orthorhombic Cu2S3Si (space group Imm2)
functional: HSE12
calculated band gap Eg: 1.59 eV
observed: Cu2S3Si (Cc): band gap 2.56 eV (powder)

tetragonal Au3V (space group P4/nmm), (100) facet, 7.8 Å thick film
functional: r²SCAN+SOC
remark: doubtful: it includes the strain energy of another functional's geometry
surface energy γ: 1.34 J m⁻²

monoclinic CaMgO4 (space group P21/c)
functional: PBEsol
remark: doubtful
average electron effective mass: 2.01 m_0

Li2AuGe (space group F-43m), neutral Li-on-Au antisite, 32-atom cell
functional: r²SCAN+rVV10
density of states N(E) averaged over approximately EF ± 0.4 eV: 0.247 states/eV per atom

BaRu2Ge2 (space group Fddd), (100) surface, 11.0 Å film
functional: HSE06
vacuum work function: 3.81 eV

hexagonal InPdU (space group P-62m)
functional: r²SCAN+SOC
total magnetic moment per atom: 0.83 μB per atom
observed: saturation moment per atom 0.05 μB (Fe2P type, polycrystal, 4.2 K, spontaneous moment)

tetragonal AlCu2 (space group I41/amd), (001) facet, 5.6 Å thick film
functional: HSE06
vacuum work function: 4.38 eV

tetragonal Fe2MnNi (space group P4mm), Al atom occupying a Ni lattice site, 1 out of 9
functional: PBEsol
remark: doubtful: the cells may be in different spin or electronic states, so their differences needn't come from the stated change
lattice constant a: 2.440 Å
lattice parameter c: 7.118 Å
mean dopant-site bond length (CN = 12): 2.512 Å
per-atom volume change ΔV/V0: 1.978 %

Cr8BC3 (space group P422)
functional: r2SCAN
remark: doubtful: the reference from which the result counts may be unsound
enthalpy of formation: 0.12 eV/atom

tetragonal Br5Fr2NbSe (space group I4mm), (100) facet, 7.6 Å thick film
functional: PBEsol
calculated minimum vertical band gap: 1.500 eV

monoclinic ordered Sn0.0625Ge0.75Si0.1875 (space group Pm)
functional: r2SCAN
lattice constant a: 6.966 Å
b-axis lattice constant: 4.017 Å
lattice parameter c: 13.31 Å

monoclinic As3HfLaZn (space group P21/m), neutral antisite As on the Zn sublattice, 24 atoms per supercell
functional: optB88-vdW
density of states N(E) averaged over approximately EF ± 0.4 eV: 0.231 states/eV per atom